According to MACE-MPA-0 (machine-learned potential), layered LiCrO2 [R-3m] (-1.6% uniaxial strain along [0001]) (remark: not the ground state) has a volume of 9.2 Å³ per atom. In experiments on unstrained LiCrO2 (R-3m), the volume is 8.76 Å³/atom (diffraction).

At the vdW-DF level, Sr2HfNbSe6 [P4/mmm] shows a density of states within about 0.2 eV of the Fermi level of 0.329 states/eV per atom.

At the DFT-PBEsol level, CrHgO2 [R-3m] shows a density of states within about 0.2 eV of the Fermi level of 0.526 states/eV per atom, a mean Fermi velocity of 2.786 10⁵ m/s, a spin polarisation near the Fermi level of 85.56 % and a largest spin moment on one atom of 2.334 μB.

At the r²SCAN+rVV10 level, Pb2ZnO2Cl2 [C2/m] shows a volume of 19.8 Å³ per atom.

According to PET-MAD-S 1.6 (machine-learned potential), H6Mg2Pb [P-31m] has an elastic constant C44 of 30.05 GPa, a Poisson's ratio (Hill average) of 0.261, a longitudinal speed of sound in a polycrystal of 4.167 km/s, a transverse speed of sound in a polycrystal of 2.371 km/s and an elastic Debye temperature of 337.4 K.

According to MACE-MPA-0 (machine-learned potential), Ti2Ni6B [Fm-3m] has a formation energy of -0.39 eV per atom.

According to vdW-DF-C09, C3Si5 [P-4m2] (external pressure of 1.5 GPa) has a volume of 12.1 Å³ per atom.

At the DFT-PBEsol level, AsIn2PS6 [Imm2] shows a volume of 23.3 Å³ per atom.

According to DFT-PBEsol, AlGaOSc6 [P42/mmc] has a bulk modulus of 86 GPa.

According to DFT (LDA), Cu3MnNiPd4 [Fmm2] (external pressure of 6 GPa) has a magnetic moment of 0.49 μB per atom.

According to r²SCAN+SOC, Rb3K2LiSb2 [R-3m] has a hole mass (harmonic mean over directions) of 1.264 m_e.

At the DFT-r2SCAN level, Ir6TaW [P-6m2] (ε_biax = -2% in the (0001) plane) shows a lattice constant a of 5.429 Å, a lattice constant c of 4.481 Å, a density of 22.03 g/cm³, a mean distance to the nearest neighbour of 2.697 Å, a shortest distance from Ta to its first shell of neighbours of 2.715 Å and a longest distance from Ta to its first shell of neighbours of 2.750 Å.

At the SCAN+rVV10 level, cubic AgO3Ta shows a computed band gap of 2.20 eV.

At the DFT-HSE06 level, Ta2O5 [C2/m] (+2.4% uniaxial strain along [001]) (remark: doubtful) shows a hole mass (harmonic mean over directions) of 1.265 m_e.

According to RS-DDH, C6H2B2Cl2Se4 [P-1] has a computed smallest direct gap of 4.982 eV.

According to DFT-r2SCAN, Fe7Ge [I4/mmm] has a magnetic moment of 2.25 μB per atom.